compound, space group, case, method, V/N [Å³/atom], measured
CdAl2Se2Te2, C2, ε_biax = +3% in the (001) plane, SevenNet-0 (machine-learned potential), 30.9, -
Ga8P3NAs4, R3m, ε_biax = +0.75% in the (0001) plane, MACE-MPA-0 (machine-learned potential), 21.2, -
Bi2FeAlO6, R3, uniaxially strained by +1% along [0001], MACE-MPA-0 (machine-learned potential), 12.5, -
SnPbSeTe, P4/mmm, -1.5% uniaxial strain along [001], r2SCAN meta-GGA, 30.9, -
Ta2NbSi6, C222, -, PET-OMat-S (machine-learned potential), 14.7, -
Bi2Sb2As3Br3, Cm, -1.2% uniaxial strain along [010], PBE+D3(BJ), 28.2, -
AlBP2, P-6m2, -, PBE+D3(BJ), 19.6, -
NiAl7, P-6m2, ε_biax = +1.5% in the (0001) plane, EAM (force field), 15.8, -
tetragonal SnP, -, ε_biax = -1% in the (001) plane, DFT (PBE), 22.5, -
fcc Cu, -, -, WC, 11.2, volume 11.81 Å³/atom (diffraction)
BaTiO3, Amm2, -, r2SCAN meta-GGA, 13.1, volume 12.87 Å³/atom (diffraction)
Lu3ZrP4, Pm-3m, -, PET-OMAD-S (machine-learned potential), 19.4, -
KLaTiO4, P4/nmm, -1.6% biaxial strain in the (001) plane, r2SCAN meta-GGA, 14.0, "unstrained KLaTiO4 (P4/nmm): volume 14.20 Å³/atom (298 K, diffraction)"
In3P2As, P3m1, -, PET-OMAD-S (machine-learned potential), 26.3, -
CsAu, Pm-3m, uniaxially strained by -0.75% along [111], optB88-vdW, 37.4, unstrained CsAu (Pm-3m): volume 38.71 Å³/atom (diffraction)
ZrN, P63/mmc, uniaxially strained by +1% along [0001], r2SCAN meta-GGA, 12.1, unstrained ZrN (Fm-3m): volume 11.99 Å³/atom (diffraction)